Simulation summary

Within r2SCAN, ZrTaN3 [Pnma] is found to have an E_f of -1.5 eV per atom.
Within r²SCANh, AgZn2GaS4 [I-42m] is found to have an E_f of -0.8 eV per atom.
Mg2OSe [I-42d] was studied in r2SCAN, where its E_f equals -2.0 eV per atom.
Within r²SCANh, Cu3AsSe2S2 [C2] is found to have an E_f of -0.3 eV per atom.
Within r2SCAN, Mg5SeS4 [R-3m] is found to have an E_f of -1.6 eV per atom.
SrCu [P63/mmc] was studied in rev-vdW-DF2, where its E_f equals -0.1 eV per atom.
Within r2SCAN, YPt5 [P6/mmm] is found to have an E_f of -0.7 eV per atom.
Within r²SCAN+rVV10, N8Te6 [Fm-3m] (no spin) is found to have an E_f of 1.0 eV per atom.
YNi2In [Pmma] was studied in r2SCAN, where its E_f equals -0.5 eV per atom.
Bi7V24SbO72 [C2] was studied in r2SCAN, where its E_f equals -2.3 eV per atom.
Within r²SCAN+rVV10, Al2SbAs [I-42d] is found to have an E_f of -0.4 eV per atom.
Within r2SCAN, Na6U2Mo4O21 [P-1] is found to have an E_f of -2.5 eV per atom.
YAgTe2 [R-3m] was studied in r²SCAN+rVV10, where its E_f equals -1.0 eV per atom.
Sc3Ge7 [Cmmm] was studied in PBEsol, where its E_f equals -0.6 eV per atom.
Within r²SCAN+U, BaCaVO(PO4)2 [P21/c] is found to have an E_f of -3.0 eV per atom.
Within HSE06, Ca2PbO4 [Pbam] is found to have an E_f of -2.1 eV per atom.
Within r2SCAN, NaCuHfSe3 [Pnma] is found to have an E_f of -1.2 eV per atom.
Within r2SCAN, kusachiite (Bi2CuO4) is found to have an E_f of -1.2 eV per atom.
Within r²SCAN+U, Sr3Ga2O6 [R-3c] is found to have an E_f of -2.7 eV per atom.
Within r2SCAN, B19 MoIr is found to have an E_f of -0.3 eV per atom.
Y2Rh9B6 [P6/mmm] was studied in r2SCAN, where its E_f equals -0.7 eV per atom.
YZr5N4 [C2/m] was studied in PBEsol, where its E_f equals -1.5 eV per atom.
Within r²SCAN+rVV10, La3FeBr3 [P21/m] is found to have an E_f of -1.3 eV per atom.
Within r²SCAN+rVV10, Hf2Ga [I4/mcm] is found to have an E_f of -0.5 eV per atom.
Within r2SCAN, PrNi [Cmcm] is found to have an E_f of -0.2 eV per atom. Experimentally, it has a formation enthalpy of -0.2912 eV/atom (powder, high-temperature direct synthesis calorimetry).
Within r²SCANh, PbZn12Si5O24 [P1] is found to have an E_f of -2.1 eV per atom.
Within r2SCAN, Mg14ZnAl [P-6m2] is found to have an E_f of 0.0 eV per atom.
Ba18Sr35HgO54 [P1] was studied in r2SCAN, where its E_f equals -2.8 eV per atom.
Within r2SCAN, MgSc2Te4 [Fd-3m] is found to have an E_f of -1.3 eV per atom.
Within r2SCAN, monoclinic Li2ZrO3 (non-spin-polarized) is found to have an E_f of -3.0 eV per atom. When Li2ZrO3 (C2/c) is measured, the formation enthalpy is -1762 kJ/mol (298 K, Kubaschewski's thermochemical tables).
ScPd5Sn [P4/mmm] was studied in r2SCAN, where its E_f equals -0.7 eV per atom.
Cs2UF7 [P21/c] was studied in r²SCAN+rVV10, where its E_f equals -3.5 eV per atom.